Computed values

SnSr2O4 (P42/ncm) by DD-RSH-CAM -> calculated max. energy gap near E_F 6.246 eV, calculated gap between the highest occupied and lowest unoccupied levels 6.246 eV [measured: SnSr2O4 (Cmce): optical gap = 4.6 eV (roughly, at an unstated temperature, by optical absorption)]